* Mg5Se4Te (I-4m2): PET-MAD-S 1.6 (machine-learned potential) lowest optical phonon at the zone centre (negative if imaginary) 49.21 cm⁻¹
* trigonal PdCs2C2 (#164): GGA-PBE computed smallest direct gap 1.729 eV
* cubic ordered Si0.5Sn0.5 (#225): DFT-LDA density of states within about 0.2 eV of the Fermi level 0.521 states/eV per atom, mean Fermi velocity 12.92 10⁵ m/s, energy relative to the Cm structure 143.7 meV/atom
* rhombohedral ordered In0.4Ga0.6Sb (#160), +2% isotropic strain within the (0001) plane: WC computed band gap 0.00 eV; vs experiment: unstrained In0.4Ga0.6Sb (alloy, F-43m): band gap = 0.4 eV (polycrystal, 300 K, electrical and optical)
* Nb2WCrN4 (Amm2), +2% biaxial strain in the (001) plane: GGA-PBEsol longest distance from N to its first shell of neighbours 2.229 Å, strain normal to the (001) plane -1.098 %
* monoclinic ordered PtNiGe0.5Si1.5 (#6): PET-OMat-S (machine-learned potential) formation energy -0.52 eV/atom
* rock-salt ZnO (Fm-3m), +1.6% biaxial strain in the (001) plane, other dimensions held: GLLB-SC hole mass (harmonic mean over directions) 0.962 m_e; vs experiment: unstrained ZnO (P63mc): hole mass = 0.59 m_e (overall value)
* orthorhombic ZrPbSc2O6 (#31), +1.5% strain applied along the [100] axis: GGA-PBE computed band gap 3.11 eV
* monoclinic Sb4O3S3 (#5): PBE+D3(BJ) hole mass (harmonic mean over directions) 0.928 m_e, shear modulus (Hill average) 9.35 GPa, Young's modulus (Hill average) 23.80 GPa, Poisson's ratio (Hill average) 0.273
* Sn3Ge7 (R3m), +2.25% biaxial strain in the (0001) plane, other dimensions held: GFN1-xTB (tight binding) energy relative to the unstrained cell 10.45 meV/atom, mean in-plane stress, positive in tension 2.616 GPa
* KMgNdHg (F-43m): MS2 density of states within about 0.2 eV of the Fermi level 2.156 states/eV per atom, mean Fermi velocity 1.689 10⁵ m/s, spin polarisation near the Fermi level 53.50 %, largest spin moment on one atom 3.293 μB
* rock-salt lithium bromide (#225), pressure: 0.5 GPa: GGA-PBE volume 20.7 Å³/atom; vs experiment: LiBr (Fm-3m) at ambient pressure: volume = 20.81 Å³/atom (diffraction)